Computed values

We ran PBEsol on wurtzite ZnSe and found that its E_f is -0.66 eV atom⁻¹. In the lab, ZnSe (F-43m) shows a formation enthalpy of -0.824 eV/atom (298 K). We ran LDA on an ultrathin sheet of Si3H (two layers, turned 180°, H over H) and found that its CBM depth below vacuum is 3.94 eV. We ran PBEsol on Mn2AsP [P21/c] (2 + 2 superlattice) (remark: doubtful) and found that its E_f is -0.54 eV atom⁻¹. When an ultrathin sheet of indium gallium sulfide (InGaS2) (two layers, turned 180°, S over In) is calculated with PBE+D3(BJ) (remark: doubtful), the ionisation energy is 6.37 eV. We ran LDA on niobium nitride (NbN) [I41md] (remark: doubtful: the gap is so narrow that the bands may be inverted) and found that its conduction-band effective mass is 0.47 m_e. When MgFeS2O8 [C2/m] (1 + 1 superlattice) is calculated with TPSS, the largest on-site spin moment is 3.621 μ_B. When ZnCdHg2S2Te2 [P3m1] (1 + 1 superlattice) is calculated with Stillinger-Weber (force field), the C44 is 20.63 GPa. When β-Mg2Si is calculated with PBEsol, the E_f is -0.16 eV atom⁻¹. In the lab, it shows a formation enthalpy of -67 kJ/mol, or -0.23 eV/atom. We ran PBE on BaSrF4 [P4/nmm] (2 + 2 superlattice) and found that its conduction-band effective mass is 0.50 m_e. When SrSeO3 [P21/m] is calculated with PBEsol, the mean atomic volume is 15.0 A^3/atom. As measured, SrSeO3 (P21/m) has a volume of 15.29 Å³/atom (295 K, diffraction). We ran PBE on Al2B2N2AsP [P3m1] (3 + 3 superlattice) and found that its conduction-band effective mass is 0.28 m_e. We ran rSCAN on Fe6NiPt [P4/mmm] (1 + 1 superlattice) and found that its total magnetic moment per atom is 2.27 Bohr magnetons per atom. We ran MACE-MPA-0 (machine-learned potential) on TaTiNb2Re4 [P2/m] (1 + 1 superlattice) and found that its E_f is -0.21 eV atom⁻¹. We ran LDA on an ultrathin sheet of BP and found that its CBM depth below vacuum is 4.45 eV. We ran optB86b-vdW on the Pd-Ru-Co compound PdRuCo8 [P2/m] (1 + 1 superlattice) (remark: doubtful: it includes the strain energy of another functional's geometry) and found that its E_f is 0.10 eV atom⁻¹. When layered perovskite Li2SrTa2O7 [I4/mmm] is calculated with PBEsol, the mean atomic volume is 11.8 A^3/atom. When it is measured, the volume is 11.83 Å³/atom (diffraction).